Within PBEsol, LiCa2AgCl6 (R3) is found to have a lattice constant a of 6.697 Å and a lattice constant c of 18.30 Å.
monoclinic PbCd$_{3}$S$_{3}$Se (Cm) was studied in PBEsol, where its lattice constant a equals 28.56 Å, its lattice constant b equals 4.245 Å and its lattice constant c equals 7.512 Å.
Within r2SCAN, Ag substituting for Ti in D022 TiAl3 (I4/mmm) (1 in 16) is found to have a lattice constant a of 3.837 Å, a lattice constant c of 8.522 Å, a mean distance from the doped site to its 12 nearest neighbours of 2.864 Å and a change in volume per atom of 0.246 %.
Ba2CuSi2O7 (C2/c) was studied in r2SCAN, where its lattice constant a equals 8.646 Å, its lattice constant b equals 10.43 Å and its lattice constant c equals 8.472 Å.
Within r2SCAN, cubic Nb$_{3}$Al$_{2}$C (P4$_{1}$32) is found to have a lattice constant a of 7.095 Å, a density of 6.411 g/cm³, a mean distance to the nearest neighbour of 2.354 Å and a shortest distance between two atoms of 2.218 Å.
Within r2SCAN, FeSi-type PtAl is found to have a lattice constant a of 4.878 Å. As measured, it has a = 4.863 Å (FeSi type, powder XRD with LaB6 standard).
Within PBEsol, the Co$_{\mathrm{Cu}}$ defect in trigonal Ni$_{2}$CuIn$_{2}$ (P$\bar{3}$m1) (1 in 6) is found to have a lattice constant a of 4.113 Å, a lattice constant c of 5.290 Å, a mean distance from the doped site to its 6 nearest neighbours of 2.448 Å and a change in volume per atom of -0.178 %.
Within r2SCAN, orthorhombic SrV$_{2}$O$_{5}$ (Pmmn) is found to have a lattice constant a of 3.706 Å, a lattice constant b of 11.20 Å and a lattice constant c of 5.124 Å.